Simulation summary

Pt2Ru2GeSi3 in Pm was studied in SevenNet-0 (machine-learned potential) (remark: without LO-TO splitting), where its highest-frequency Γ mode without LO–TO splitting equals 331 cm^-1.
Within PBE, Y2InGaO6 in P-6m2, no. 187 (remark: without LO-TO splitting) is found to have a highest-frequency Γ mode without LO–TO splitting of 664 cm^-1.
PbSiC2 in P3m1, no. 156 (at the lattice parameters of SnSiC2) was studied in r2SCAN (remark: without LO-TO splitting), where its highest-frequency Γ mode without LO–TO splitting equals 890 cm^-1.
Sc2Cl3Br3 in R3, no. 146 was studied in vdW-DF-cx (remark: without LO-TO splitting), where its highest-frequency Γ mode without LO–TO splitting equals 334 cm^-1.
When unstrained SnS2 (P-3m1) is measured, the highest zone-centre phonon is 339 cm⁻¹ (single crystal, room-temperature far-infrared reflectivity). 1T-tin disulfide (uniaxial strain ∥ [1-100]: -3.6%) was studied in PBE+D3(BJ) (remark: without LO-TO splitting), where its highest-frequency Γ mode without LO–TO splitting equals 344 cm^-1.
Within PBE, AgTlSe2 in P3m1 (remark: without LO-TO splitting) is found to have a highest-frequency Γ mode without LO–TO splitting of 159 cm^-1.
Within r2SCAN+D3(BJ), AuGa2 in Fm-3m, no. 225 (remark: without LO-TO splitting) is found to have a highest-frequency Γ mode without LO–TO splitting of 158 cm^-1.
When PbTiO3 (P4mm) is measured, the highest zone-centre phonon is 626.8 cm⁻¹ (tetragonal perovskite, ceramic, 300 K, unpolarised Raman). Within PBEsol, tetragonal lead titanate (remark: without LO-TO splitting) is found to have a highest-frequency Γ mode without LO–TO splitting of 653 cm^-1.
CuPt-ordered InGaSb2 in R3m, no. 160 was studied in LDA (remark: without LO-TO splitting), where its highest-frequency Γ mode without LO–TO splitting equals 213 cm^-1.
Within PET-OMat-S+D3(BJ) (machine-learned potential), GaBNP in P-6m2, no. 187 (under biaxial strain of +0.5% in the (0001) plane) (remark: without LO-TO splitting) is found to have a highest-frequency Γ mode without LO–TO splitting of 953 cm^-1.
Within PBEsol, GeSn2N4 in P2_1/m, no. 11 (remark: without LO-TO splitting) is found to have a highest-frequency Γ mode without LO–TO splitting of 834 cm^-1.
Within PBE, Al2CS in R3m, no. 160 (remark: without LO-TO splitting) is found to have a highest-frequency Γ mode without LO–TO splitting of 717 cm^-1.
Experimentally, PdSe2 (orthorhombic puckered pentagonal layered, Pbca) has a highest zone-centre phonon of 271.5 cm⁻¹ (300 K, Raman). PdSe2 in Pa-3 was studied in PBEsol (remark: without LO-TO splitting), where its highest-frequency Γ mode without LO–TO splitting equals 196 cm^-1.
Within PBE, MgZn3S4 in Pmm2, no. 25 (remark: without LO-TO splitting) is found to have a highest-frequency Γ mode without LO–TO splitting of 359 cm^-1.
NbNO5 in P4/nmm, no. 129 was studied in PBEsol (remark: without LO-TO splitting), where its highest-frequency Γ mode without LO–TO splitting equals 1032 cm^-1.
Within PET-OMat-S+D3(BJ) (machine-learned potential), a sheet of Bi2Te2Se (-2% biaxial strain in its plane) (remark: without LO-TO splitting) is found to have a highest-frequency Γ mode without LO–TO splitting of 178 cm^-1.
indium monotelluride (InTe) in R3m, no. 160 was studied in PET-OMAD-S+D3(BJ) (machine-learned potential) (remark: without LO-TO splitting), where its highest-frequency Γ mode without LO–TO splitting equals 206 cm^-1.
Within PET-OMat-S (machine-learned potential), BaPd2P2 in P4/mmm, no. 123 (remark: without LO-TO splitting) is found to have a highest-frequency Γ mode without LO–TO splitting of 292 cm^-1.
In the lab, NaBr (Fm-3m) shows a highest zone-centre phonon of 135 cm⁻¹ (film, far-infrared transmission). B1 sodium bromide (under biaxial strain of +1.5% in the (001) plane) was studied in PBEsol (remark: without LO-TO splitting), where its highest-frequency Γ mode without LO–TO splitting equals 146 cm^-1.
KLaBiTaO6 in P4mm, no. 99 was studied in MACE-MPA-0 (machine-learned potential) (remark: without LO-TO splitting), where its highest-frequency Γ mode without LO–TO splitting equals 699 cm^-1.
In the lab, unstrained TiO2 (anatase, I41/amd) shows a highest zone-centre phonon of 639 cm⁻¹ (powder, Raman). anatase (titanium dioxide) (under biaxial strain of +2% in the (001) plane) was studied in LDA (remark: without LO-TO splitting), where its highest-frequency Γ mode without LO–TO splitting equals 593 cm^-1.
Zn2Re2O7 in Fd-3m, no. 227 was studied in PET-OMat-S (machine-learned potential) (remark: without LO-TO splitting), where its highest-frequency Γ mode without LO–TO splitting equals 732 cm^-1.
VTaO4 in P-4m2, no. 115 was studied in SevenNet-l3i5 (machine-learned potential) (remark: without LO-TO splitting), where its highest-frequency Γ mode without LO–TO splitting equals 634 cm^-1.
Within GFN1-xTB (tight binding), CuAu-ordered Ga2PAs (remark: without LO-TO splitting) is found to have a highest-frequency Γ mode without LO–TO splitting of 296 cm^-1.
2H-aluminum phosphide was studied in PBE (remark: without LO-TO splitting), where its highest-frequency Γ mode without LO–TO splitting equals 426 cm^-1.
Within PET-MAD-S 1.6 (machine-learned potential), Ba2HfZrTe6 in P-3m1, no. 164 (remark: without LO-TO splitting) is found to have a highest-frequency Γ mode without LO–TO splitting of 206 cm^-1.
Within MEAM (force field), Pt2Mo-type VNi2 (uniaxial strain ∥ [100]: -1%) (remark: doubtful: it relaxed to a cell whose proportions differ from the given one's by over 8%; without LO-TO splitting) is found to have a highest-frequency Γ mode without LO–TO splitting of 404 cm^-1.
CSi2N4 in P21/m (+2% uniaxial strain along [010]) was studied in LDA (remark: without LO-TO splitting), where its highest-frequency Γ mode without LO–TO splitting equals 1232 cm^-1.
Within LDA, a sheet of WSSe (remark: without LO-TO splitting) is found to have a highest-frequency Γ mode without LO–TO splitting of 423 cm^-1.
Within MACE-MPA-0 (machine-learned potential), Mn3AgZn2 in Cmmm, no. 65 (remark: without LO-TO splitting) is found to have a highest-frequency Γ mode without LO–TO splitting of 225 cm^-1.
Si2CGe in P3m1, no. 156 was studied in PBEsol (remark: without LO-TO splitting), where its highest-frequency Γ mode without LO–TO splitting equals 705 cm^-1.
AlWCO in P3m1 was studied in PET-OMAD-S (machine-learned potential) (remark: without LO-TO splitting), where its highest-frequency Γ mode without LO–TO splitting equals 821 cm^-1.